| compound | symmetry | case | functional | remark | result | observed |
|---|---|---|---|---|---|---|
| HgPbBaO2Br2 | Cm, #8 | - | TPSS | - | calculated direct gap Eg,dir 2.918 eV | - |
| rock salt USb | - | - | PBEsol+SOC | - | DOS near EF (about ±0.2 eV) 3.256 states/eV per atom; largest atomic spin magnetic moment 1.941 μ_B; maximum absolute m_orb over all atomic sites 3.126 μ_B | ordered moment = 2.8 μB (for U) |
| CoRu7Mo2 | P3m1, #156 | - | OFR2 | doubtful: it includes the strain energy of another functional's geometry | E_form 0.08 eV per atom | - |
| NiSeO4 | Cmcm, #63 | - | r2SCAN+rVV10 | not the ground state | largest atomic spin magnetic moment 1.705 μ_B | - |
| Sc6C | P-31m, #162 | - | HSE06 | - | E_form -0.20 eV per atom | - |
| NiPdPtCr | P2/m, #10 | - | MACE-MPA-0 (machine-learned potential) | not the ground state | V/N 14.1 Å3/atom | - |
| WTi3S4Se4 | R3m | - | r²SCAN | - | calculated density 5.156 g cm⁻³; average nearest-neighbor distance 2.461 Å; a-axis length 7.147 Å; c-axis lattice parameter 16.85 Å; avg. NN distance at the Ti site (6 neighbors) 2.495 Å | - |
| Ga3NAs2 | I-4m2, #119 | (001) biaxial strain, ε = -0.8% | PBEsol | - | strain energy Es 1.098 meV atom⁻¹; mean in-plane normal stress in the tension-positive convention -1.197 GPa | - |
| Al2CoFe4 | R-3m, #166 | at a pressure of 2 GPa | PBEsol+DMFT | - | largest paramagnetic-state d-shell local moment at long times 1.817 μ_B; maximum equal-time d-shell moment 2.331 μ_B | - |
| Hf3Si | Pmmn, #59 | using the Ti3Si cell parameters | r²SCAN | - | average nearest-neighbor distance 2.688 Å; avg. NN distance at the Hf site (12 neighbors) 2.812 Å | - |
| Bi2Pb5OSe | P4/mmm, #123 | - | AM05 | - | DOS near EF (about ±0.2 eV) 0.226 states/eV per atom | - |
| Si4H8N2S2 | C2/c, #15 | (100) biaxial strain, ε = -2% | LDA | - | me* 1.02 m0 | - |
| GeSi2 | P-3m1, #164 | (0001) biaxial strain, ε = +2.4% | BEEF-vdW | - | calculated bandgap energy 0.25 eV | - |
| Al4NiPtAgRu | Pmmm, #47 | - | PBEsol | - | DOS near EF (about ±0.2 eV) 0.299 states/eV per atom; shear modulus (VRH average) 71.51 GPa; modulus of elasticity (Hill average) 188.8 GPa; Hill-averaged Poisson ratio 0.320; isotropic aggregate VP 5.577 km/s; transverse sound velocity vt of the polycrystalline aggregate 2.869 km/s | - |
| HgPdY | P-62m, #189 | - | r²SCAN | - | calculated density 10.21 g cm⁻³; average nearest-neighbor distance 2.893 Å; a-axis length 7.756 Å; c-axis lattice parameter 3.710 Å; avg. NN distance at the Hg site (4 neighbors) 2.832 Å | - |
| NiPd2CoFe4 | P4/mmm, #123 | - | AM05 | - | V/N 11.9 Å3/atom | - |
| CrLi2NaO4 | I-42m, #121 | at a pressure of 10 GPa | TASK | - | DOS near EF (about ±0.2 eV) 0.498 states/eV per atom; electron spin polarization in an energy window around EF 100 %; largest atomic spin magnetic moment 1.111 μ_B | - |
| A15 Cr3Pt | Pm-3n | at 2.5 GPa | r²SCAN | - | V/N 12.3 Å3/atom | Cr3Pt (Pm-3n) at ambient pressure: volume = 13.03 Å³/atom (diffraction) |
| rock-salt ZrN | Fm-3m | - | rev-vdW-DF2 | - | DOS near EF (about ±0.2 eV) 0.329 states/eV per atom; avg. Fermi velocity vF 10.34 10⁵ m/s; shear modulus (VRH average) 156.7 GPa; modulus of elasticity (Hill average) 391.9 GPa; C11 564.6 GPa; C12 109.8 GPa | shear modulus = 160 GPa, Young's modulus = 510 GPa (fcc), C11 = 471 GPa (295 K, neutron scattering), C12 = 88 GPa (rock salt) |
| Ga2CrAs2 | Ibam, #72 | - | SevenNet-0 (machine-learned potential) | - | E_form -0.15 eV per atom | - |
| AgV3 | Pm-3m, #221 | - | LDA (VWN) | - | DOS near EF (about ±0.2 eV) 1.690 states/eV per atom; avg. Fermi velocity vF 2.379 10⁵ m/s | - |
| EuAuBi | P63/mmc | on the lattice of EuCuBi | r²SCAN | - | largest atomic spin magnetic moment 6.550 μ_B | - |
| Zn2TlI5 | C2, #5 | - | SevenNet-l3i5 (machine-learned potential) | - | E_form -0.72 eV per atom | - |
| monoclinic Ga2Se3 | - | - | PBEsol | - | direction-averaged hole mass mh (harmonic mean) 0.280 m0 | - |
| ordered Ga0.75Al0.25Se0.625S0.375 | P3m1, #156 | at a pressure of 1 GPa | r2SCAN+D3(BJ) | - | V/N 22.7 Å3/atom | - |
| Al5N2As2Sb | R3m, #160 | - | r2SCAN+D3(BJ) | - | calculated bandgap energy 0.00 eV | - |
| CoCeSi | P4/nmm, #129 | - | LDA | - | net magnetic moment μ 0.31 Bohr magnetons per atom | - |
| C14H14N4S6 | P-1, #2 | - | HSE06+D3(BJ) | - | calculated bandgap energy 1.18 eV | - |
| RuNi3Co2 | P3m1 | - | PET-OMat-S (machine-learned potential) | - | E_form 0.09 eV per atom | - |
| Mo3B4 | Immm, #71 | - | r2SCAN+rVV10 | - | V/N 9.6 Å3/atom | - |
| KGdSe2 | R-3m, #166 | using the GdTlSe2 cell parameters | r²SCAN | - | calculated bandgap energy 1.99 eV | - |
| C3H5P3O8 | Cmc2_1, #36 | - | rVV10 | - | V/N 10.2 Å3/atom | - |